r²SCAN+rVV10 run on chalcopyrite-type LiN2P finished: volume = 9.2 Å³/atom; vs expt.: volume 9.31 Å³/atom (diffraction)
DFT-r2SCAN run on NbP (space group P-6m2) finished: volume = 16.0 Å³/atom
DFT-r2SCAN run on Cs3Mg2Cl7 (space group I4/mmm) finished: volume = 29.3 Å³/atom; vs expt.: volume 27.95 Å³/atom (diffraction)
r²SCAN+rVV10 run on CrF7Zn (space group Imma) finished: volume = 13.1 Å³/atom
DFT-r2SCAN run on FeCo4Al3 (space group Im-3m) finished: volume = 11.3 Å³/atom
DFT-r2SCAN run on GeS10Sc2Zr3 (space group C2/m) finished: volume = 23.2 Å³/atom
r²SCAN+rVV10 run on AcTe2Tl (space group R-3m) finished: volume = 39.7 Å³/atom
r²SCAN+rVV10 run on Li2BeGaAlS5 (space group C2) finished: volume = 18.4 Å³/atom
DFT-r2SCAN run on Co7Ni (space group P-6m2) finished: volume = 10.6 Å³/atom
DFT-r2SCAN run on Ac4Bi2MgO4 (space group I4/mmm) finished: volume = 23.3 Å³/atom
DFT-r2SCAN run on Al5Bi3O12 (space group Ia-3d) finished: volume = 11.5 Å³/atom
DFT-r2SCAN run on La4PdGa12 (space group Im-3m) finished: volume = 20.7 Å³/atom
r²SCAN+rVV10 run on As3Nd2Se (space group P21/m) finished: volume = 23.5 Å³/atom
r²SCAN+D4 run on ISe3V3 (space group P3m1) finished: volume = 21.8 Å³/atom
DFT-r2SCAN run on Zr2AlSi2 (space group P4/mbm) finished: volume = 17.2 Å³/atom
r²SCAN+rVV10 run on As4Ca3Cd2 (space group C2/m) finished: volume = 23.8 Å³/atom